First-principles data

WC-type MoP ((10-10)-plane biaxial strain: -2%) was studied in vdW-DF-cx (remark: without LO-TO splitting), where its highest-frequency Γ mode without LO–TO splitting equals 429 1/cm. Measurements on unstrained MoP (P-6m2) find a highest zone-centre phonon of 409 cm⁻¹ (single crystal, Raman at room temperature).

TlSbS2 (space group #166) was studied in PBEsol, where its lowest optical-branch frequency at the BZ center (negative for an imaginary mode) equals 48.09 1/cm.

Within vdW-DF-cx, barium calcium tin oxide (BaCaSn2O6) (space group #123) (remark: doubtful) is found to have a hole effective mass mh* harmonically averaged over directions of 1.066 m₀.

hafnium zirconium titanium oxide (HfZr2TiO8) (space group #65) ((001)-plane biaxial strain: -3%) was studied in PBE (remark: without LO-TO splitting), where its highest-frequency Γ mode without LO–TO splitting equals 820 1/cm.

Within PBE0, SnGeBi4Se8 (space group #12) (remark: doubtful: the step to a band edge, which was taken from another method's bands, may not hold here) is found to have a calculated band-gap energy of 1.21 eV.

anatase-type SnO2 (space group I41/amd) was studied in PET-OMat-S+D3(BJ) (machine-learned potential), where its average volume per atom equals 14.0 Å³ per atom. In experiments on SnO2 (P42/mnm), the volume is 11.92 Å³/atom (diffraction).

MoSiC2 (space group #115) was studied in PET-MAD-S 1.6 (machine-learned potential), where its G_VRH equals 56.07 GPa, its modulus of elasticity (Hill average) equals 153.3 GPa, its c11 equals 272.9 GPa, its c12 equals 125.2 GPa, its c13 equals 169.7 GPa and its c33 equals 260.3 GPa.

Within PET-OMat-S (machine-learned potential), MoCoCdAl9 intermetallic (space group #187) (remark: without LO-TO splitting) is found to have a highest-frequency Γ mode without LO–TO splitting of 386 1/cm.